## AuCuSn₂ (Imm2)
SevenNet-0 (machine-learned potential) results
frequency of the lowest Γ-point optical mode (negative values denote imaginary frequencies): 19.67 1/cm

## TiTaSiGe (Pmmm), +1% isotropic strain within the (001) plane
DFT-PBE results
atomic volume: 16 Å3/atom

## Fe₂CoNi (Cmcm), at the lattice parameters of Fe₂CoPd
DFT-PBEsol results
mean distance to the closest neighbouring atom: 2.462 angstrom
average Ni-site bond length (14 nearest neighbors): 2.698 angstrom

## ZrIr₄Zn (F-43m)
DFT (LDA) results
electronic density of states near the Fermi level (within about 0.2 eV): 0.782 states/eV per atom

## Ir₄Pd₄GeSi₇ (Pm), +4.5% [010]/[001] shear strain
PW91 results
electronic density of states near the Fermi level (within about 0.4 eV): 0.236 states/eV per atom

## LiZnAlF₆ (P312)
PET-MAD-S 1.6 (machine-learned potential) results
Hill shear modulus: 49.94 GPa
isotropic Young's modulus in the Voigt–Reuss–Hill (VRH) scheme: 128.2 GPa
elastic constant C11: 165.8 GPa
elastic constant C12: 65.85 GPa
elastic constant C13: 67.82 GPa
elastic constant C33: 152.3 GPa

## C (Fd-3m)
DFT-PBEsol results
static dielectric constant: 6
expt.: static permittivity = 5.7 (roughly)

## Pb₂SeS (P4mm)
rev-vdW-DF2 results
calculated E_gap: 0.3 eV
expt.: PbS0.5Se0.5 (alloy, Fm-3m): band gap = 0.33 eV (300 K)

## Ti2PtNiSi4 (Pm), +1% biaxial strain in the (010) plane
DFT-PBE results
maximum first-shell bond length around silicon: 2.909 angstrom
(010) out-of-plane strain: -1.679 %

## NaSrP (P-62m), +1% isotropic strain within the (0001) plane
PET-MAD-S 1.6 (machine-learned potential) results
frequency of the lowest Γ-point optical mode (negative values denote imaginary frequencies): 88.06 1/cm

## ScInN2 (R-3m)
DFT-PBE results
formation energy per atom: -0.8 eV/atom

## β-Ge3N4 (P63/m)
DFT-r2SCAN results
atomic volume: 12 Å3/atom

## Au₄O₃S₃ (C2)
DFT (LDA) results
a: 10.83 angstrom
b-axis lattice constant: 4.496 angstrom
c lattice constant: 8.427 angstrom
density ρ: 9.530 g/cm^3
mean distance to the closest neighbouring atom: 2.105 angstrom
conventional unit cell angle β: 127.7 deg

## FeB-type TiSi, uniaxial strain ε = +3% along [010]
DFT (LDA) results
electronic density of states near the Fermi level (within about 0.2 eV): 0.314 states/eV per atom

## BaYMn₂O₅ (P4/mmm), uniaxial strain ε = +1.2% along [001]
DFT-PBEsol results
remark: not the ground state
atomic volume: 12 Å3/atom
expt.: unstrained BaYMn2O5 (P4/nmm): volume = 13.08 Å³/atom (diffraction)

## Cd₂SSe (R-3m), +1.6% (0001) biaxial strain, out-of-plane dimension fixed
DFT-PBE results
energy difference ΔE with respect to the unstrained lattice: 5.047 meV/atom
average in-plane stress (σxx + σyy)/2 (tensile > 0): 2.219 GPa

## HgZnS₂ (P3m1)
DFT-PBE results
bulk modulus B0: 57 GPa

## SnSi4C5 (R3m), +0.75% biaxial strain in the (10-10) plane
PBE+D3(BJ) results
hole effective mass (harmonic mean over directions): 0.581 mₑ

## InGa₂AsSb₂ (Cm)
MACE-MPA-0+D3(BJ) (machine-learned potential) results
atomic volume: 29 Å3/atom

## ZrNb₂ (Fmmm)
r²SCAN+SOC results
calculated E_gap: 0.0 eV

## Co₃Cu₄Al₅ (Cmm2)
DFT-PBEsol results
net spin moment: 0.2 μB per atom

## Pb (Fm-3m)
DFT-r2SCAN results
atomic volume: 31 Å3/atom
expt.: volume = 30.33 Å³/atom (diffraction)

## BiVO4 (Cmmm)
PET-MAD-S 1.6 (machine-learned potential) results
Hill shear modulus: 60.86 GPa
isotropic Young's modulus in the Voigt–Reuss–Hill (VRH) scheme: 161.6 GPa

## Ti3AlB (Pm-3m)
DFT-PBE results
calculated E_gap: 0.0 eV

## NiAs-type ZrTe
DFT-r2SCAN results
electronic density of states near the Fermi level (within about 0.2 eV): 0.370 states/eV per atom

## WTi₃Se₅TeS₂ (P3m1), +3% [1-100]/[0001] shear strain
vdW-DF results
calculated E_gap: 0.0 eV

## chalcopyrite CdSnSb₂
DFT-r2SCAN results
formation energy per atom: -0.1 eV/atom

## TaInS2 (P-6m2)
DFT-PBEsol results
formation energy per atom: -0.9 eV/atom

## spinel Si₃N₄
MS2 results
calculated minimum direct energy gap: 3.900 eV
expt.: band gap = 4.8 eV (c (cubic))

## TaNb3N4 (P-6m2), +1% biaxial strain in the (10-10) plane
DFT-PBEsol results
electronic density of states near the Fermi level (within about 0.2 eV): 0.193 states/eV per atom
energy difference ΔE with respect to the unstrained lattice: 4.350 meV/atom
average in-plane stress (σxx + σyy)/2 (tensile > 0): 6.737 GPa

## B20 NiSi
DFT-PBEsol results
atomic volume: 11 Å3/atom
expt.: NiSi (Pnma): volume = 12.10 Å³/atom (diffraction)

## Hf₃TiN₄ (Pm-3m)
SevenNet-l3i5 (machine-learned potential) results
atomic volume: 11 Å3/atom